First-principles data

Q: What does PBEsol give for Fe(001) surface (space group Fm-3m, cubic) (18.7 Å film) (remark: doubtful)?
A: The workfunction is 5.06 eV.
In the lab, Fe (Im-3m) shows a work function of 4.67 eV ((001) face).

Q: What does PBE give for N_O (next to 1 Ga and 3 In) in GaInO3 (space group Cm, monoclinic) (16.7% N)?
A: The total spin magnetic moment of the cell is 1 μ_B and the maximum spin magnetic moment on a single atom is 0.424 μ_B.

Task: estimate the SevenNet-l3i5+D3(BJ) (machine-learned potential) result for ordered TiSn0.5Ge0.5O4 (space group Immm, orthorhombic).
Answer: volume per atom 10.8 A^3/atom

Q: What does LDA give for ThTe2I2 (space group C2/m) (remark: doubtful: it includes the strain energy of another functional's geometry)?
A: The ΔEf is -1.16 eV per atom.